Computed values

BaPb3S4 (space group #123) by DFT-PBEsol => volume 27.3 Å³ per atom
ordered Hf0.5Ti2.5C2 (space group #156), 4 GPa by r2SCAN+SOC => volume 12.4 Å³ per atom
BaZnGa2Ge (space group #5) by PET-OMat-S (machine-learned potential) => volume 23.1 Å³ per atom
Pd7Al (space group #139), biaxial ε_∥ = +1.6%, (001) plane by DFT-r2SCAN => volume 14.8 Å³ per atom
Ta7Cu6 (space group #166) by PET-OMat-S (machine-learned potential) => volume 15.2 Å³ per atom
C6N6Se3 (space group P21), at 2 GPa by PET-OMat-S+D3(BJ) (machine-learned potential) => volume 14.1 Å³ per atom; vs observed: C6N6Se3 (Pbca) at ambient pressure: volume 20.38 Å³/atom (diffraction)
Sc6AlN7 (space group I4/mmm) by DFT-r2SCAN => volume 11.1 Å³ per atom
ordered Zr0.25Ti0.75Te2 (space group #166) by r2SCAN+rVV10 => volume 29.2 Å³ per atom